DFT results

We ran HSE on Ta5WAs6 in Amm2 (remark: doubtful: it includes the strain energy of another functional's geometry) and found that its energy of mixing from WAs and TaAs in the Cmcm structure is -7.482 meV/atom.
We ran rMS-RPBEl on the (10-10) facet of B6CrV2 in P6/mmm, no. 191 (17.8 Å thick) (remark: doubtful) and found that its magnetic moment is 0.09 μB per atom.
When the (11-20) facet of AlCaPtSr in R3m, no. 160 (12.9 Å thick) is calculated with HSE, the calculated band gap is 0.00 eV.
When the neutral oxygen vacancy in HgIr2O6 in P-31m, no. 162 (calculated in a cell of 27 atoms) is calculated with GGA-PBEsol (remark: doubtful: two programs disagree under PBEsol), the net spin moment of the cell is 0.150 μB.
We ran HSE on the neutral nitrogen vacancy (site 2 of 3) in LuN2OTa in Pmc2_1, no. 26 (calculated in a cell of 40 atoms) and found that its calculated widest gap near the Fermi level is 1.732 eV and its calculated gap between filled and empty levels is 0.000 eV.
When Re substituting for Mg in AlB2-type MgB2 in P6/mmm (1 in 24) is calculated with HSE, the substitution energy is -0.96 eV.
We ran HSEsol on the (101) surface of Zr5AlPb2 in I4/mcm (4.9 Å film) and found that its work function is 3.75 eV.
When titanium on the zirconium site (site 2 of 2) in CaGeO5Zr in P-1, no. 2 (1 of 4 replaced) is calculated with r²SCANh, the calculated widest gap near the Fermi level is 4.763 eV and the calculated gap between filled and empty levels is 4.763 eV.
When Al2C3Nb2 in C2/m, no. 12 is calculated with PET-OMAD-S (machine-learned potential), the bulk modulus is 178 GPa.
We ran HSE on the (11-20) facet of BaCu2Se2 in P-3m1, no. 164 (10.4 Å thick) and found that its calculated band gap is 1.81 eV. In the lab, bulk BaCu2Se2 (Pnma) shows a band gap of 1.63 eV (diffuse reflectance).
When BCo2Zn in P2_1/m, no. 11 is calculated with HSE, the calculated band gap is 0.00 eV.
We ran HISS on Fe2GeHf in Fm-3m, no. 225 and found that its calculated smallest direct gap is 2.350 eV.